First-principles data

MnO₆PbW (space group P312) by HSE06 -> net magnetic moment 0.33 μB/atom
NiO2 (space group P42/mnm) by rVV10 -> net magnetic moment 0.17 μB/atom
AuFe (space group P4/mmm) by LDA -> net magnetic moment 1.47 μB/atom
Mg2Mn2S3Se (space group C2/m) by HLE17 -> net magnetic moment 0.00 μB/atom
Au₉MnNb₂ (space group P4/mmm) by r2SCAN -> net magnetic moment 0.80 μB/atom
L12-ordered CoPt₃, uniaxial strain ε = -1% along [001] by PBEsol -> net magnetic moment 0.71 μB/atom; vs observed: unstrained Co0.25Pt0.75 (Pm-3m): saturation moment per atom = 0.7 μB
AgTi (space group Imma) by AM05 -> net magnetic moment 0.00 μB/atom
MnO₈V₃Zn₂ (space group R3̄m), -0.75% equibiaxial strain in (0001) by PBEsol -> net magnetic moment 0.68 μB/atom
As₂CaPd₂Sm (space group P3̄m1) by PBEsol -> net magnetic moment 0.85 μB/atom
CrSe₈Ti₃ (space group P3̄m1) by LDA -> net magnetic moment 0.21 μB/atom
GeNi₅ (space group C2/m) by r2SCAN -> net magnetic moment 0.28 μB/atom
CrN₂Zr (space group C2/m), up-up-down spin configuration by BLYP -> net magnetic moment 0.21 μB/atom
CuCrO2 (space group P63/mmc), spins up-up-down-down by HLE17 -> net magnetic moment 0.00 μB/atom
URuSb2 (space group P4/nmm) by HSE06 -> net magnetic moment 0.51 μB/atom
Ni₂Te₆V (space group C2/m) by HSE06+D3(BJ) -> net magnetic moment 0.20 μB/atom
Hf2Co3Ni4 (space group C2/m), -1.6% biaxial strain in the (010) plane by PBEsol -> net magnetic moment 0.29 μB/atom
Cr3MnSe8 (space group R-3m), -3% biaxial strain in the (0001) plane by r²SCAN-L -> net magnetic moment 0.80 μB/atom
cubic NiO₃Sr by r²SCAN+rVV10 (remark: doubtful) -> net magnetic moment 0.28 μB/atom
CuDyPb (space group P6₃mc) by WC (remark: doubtful: the run may have ended in a false, metastable or unconverged electronic or spin state) -> net magnetic moment 1.69 μB/atom
Co₇K₄O₁₆ (space group P2₁) by CAM-B3LYP -> net magnetic moment 0.41 μB/atom
Co₄GePtSi₄V₂ (space group I4mm), at a pressure of 2.5 GPa by PBEsol -> net magnetic moment 0.00 μB/atom
C20H14MnS10 (space group P-1) by TASK -> net magnetic moment 0.11 μB/atom
VPt7 (space group Fm-3m), at 4 GPa by PBEsol (remark: doubtful) -> net magnetic moment 0.14 μB/atom
MnO₆PdPt (space group P3̄1c), ↑↓↑↓ spin stacking of (0001) planes by r²SCAN+rVV10 -> net magnetic moment 0.00 μB/atom
Cu₃V (space group P6₃/mmc) by WC (remark: not the ground state) -> net magnetic moment 0.44 μB/atom
Re4Fe2PtNi3 (space group P4mm) by rMS-RPBEl -> net magnetic moment 0.44 μB/atom
L12 Pd₃V, -1% equibiaxial strain in (001) by WC -> net magnetic moment 0.31 μB/atom
H₂O₅V₂ (space group C2/m) by OFR2 -> net magnetic moment 0.22 μB/atom
Al₄Mn₃PdY₂ (space group P4̄m2) by r2SCAN -> net magnetic moment 1.13 μB/atom
LiMnOP (space group Pmma) by r2SCAN -> net magnetic moment 0.00 μB/atom
FSmTe (space group P4/nmm) by vdW-DF2 -> net magnetic moment 1.76 μB/atom
C₄H₁₂CuN₂O₄ (space group P2₁/c), at a pressure of 0.5 GPa by optB86b-vdW+U -> net magnetic moment 0.04 μB/atom